According to DFT (r2SCAN), monoclinic F2InO6Se2Tl (Pm) has a volume of 15.6 Å³ per atom.
At the r2SCAN+rVV10 level, tetragonal Br4I2K2LiSc (I4/m) shows a volume of 31.2 Å³ per atom.
In the lab, LaVO4 (P21/c) shows a volume of 13.90 Å³/atom (293 K, diffraction). According to DFT (PBEsol), tetragonal LaVO4 (I41/amd) has a volume of 15.0 Å³ per atom.
At the hybrid DFT (HSE06) level, hexagonal GeN2PTi4 (P-6m2) shows a volume of 12.3 Å³ per atom.
According to DFT (r2SCAN), Cs2TeCl4I2 (I4/mmm) (at 4.5 GPa) has a volume of 30.9 Å³ per atom.
At the DFT (PBEsol) level, TaRuN (P4/nmm) shows a volume of 11.8 Å³ per atom.
At the MS2 level, rhombohedral BrNa2O6Sc (R-3) shows a volume of 11.0 Å³ per atom.
When NiScSi (Pnma) is measured, the volume is 14.81 Å³/atom (diffraction). According to rev-vdW-DF2, hexagonal NiScSi (P-62m) has a volume of 14.5 Å³ per atom.
At the DFT (PBEsol) level, monoclinic C3Ti2W2 (C2/m) shows a volume of 11.0 Å³ per atom.
At the DFT (PBEsol) level, trigonal Mg2S3Sr (P-3m1) shows a volume of 20.2 Å³ per atom.
At the HSE06+D3 level, monoclinic Al2BrClS2 (Cm) shows a volume of 26.6 Å³ per atom.
At the DFT (PBEsol) level, monoclinic CdHg2Mg3S6 (C2/m) shows a volume of 23.9 Å³ per atom.
According to rev-vdW-DF2, AlRhF6 (R-3) has a volume of 11.1 Å³ per atom.
According to DFT (r2SCAN), tetragonal Ba2CuO2Se (P4/mmm) has a volume of 20.1 Å³ per atom.
According to N12, HfZr2TiN2 (Amm2) has a volume of 14.5 Å³ per atom.
At the BEEF-vdW level, orthorhombic AuClS2 (C222_1) shows a volume of 28.0 Å³ per atom.
At the DFT (PBEsol) level, orthorhombic CN3RuW3 (Amm2) shows a volume of 10.1 Å³ per atom.
According to HSEsol, rhombohedral B2S6SnTi (R-3) has a volume of 19.6 Å³ per atom.
At the MACE-MPA-0 (machine-learned potential) level, rhombohedral HgMg4S2Te3 (R3m) shows a volume of 30.5 Å³ per atom.
According to hybrid DFT (HSE06), Ruddlesden-Popper Sr3Fe2O6 (I4/mmm) (remark: not the ground state) has a volume of 13.9 Å³ per atom.
According to DFT (r2SCAN), orthorhombic Br2Cl2Cs2Pt (Pmm2) (-1% equibiaxial strain in (001)) has a volume of 39.3 Å³ per atom.
At the MS0 level, trigonal K4O6SSe (P3m1) shows a volume of 18.7 Å³ per atom.
In the lab, Rh3Ta (Pm-3m) shows a volume of 14.38 Å³/atom (diffraction). At the DFT (r2SCAN) level, hexagonal Rh3Ta (P6_3/mmc) shows a volume of 14.4 Å³ per atom.
According to DFT (r2SCAN), tetragonal AuInSn2 (I4/mmm) has a volume of 24.0 Å³ per atom.